First-principles data

We ran HSE06+D3 on triclinic C19H14F6N2 [#2] (remark: doubtful) and found that its m_h* (harmonic average over directions) is 6.266 m_0.
We ran rSCAN on orthorhombic ZrTa2Ti3Ge2Si [#38] and found that its atomic volume is 16.6 Å³/atom.
We ran r2SCAN+D3(BJ) on GeBiTe3 [R-3] and found that its enthalpy of formation is -0.19 eV/atom.
We ran SevenNet-0 (machine-learned potential) on tetragonal Nb7Mo [#123] (remark: without LO-TO splitting) and found that its maximum zone-center phonon frequency (no LO-TO splitting) is 179 1/cm.
When orthorhombic tin monotelluride [#62] (uniaxial strain ∥ [010]: -0.5%) is calculated with r2SCAN+rVV10, the atomic volume is 32.4 Å³/atom. As measured, unstrained SnTe (Fm-3m) has a volume of 31.55 Å³/atom (diffraction).
When Fe2CoNi [P4/mmm] (-1.5% biaxial strain in the (110) plane) is calculated with MACE-MPA-0 (machine-learned potential), the E_strain is 6.097 meV/atom and the mean biaxial stress (tension positive) is -5.738 GPa.
We ran HISS on CaRuPb2O6 [R-3] (R-3 order with 57% unlike pairs) and found that its net spin moment is 0.20 μ_B/atom.
When Cr5AlSi4 [P4/mmm] is calculated with r²SCAN, the calculated energy gap is 0.00 eV.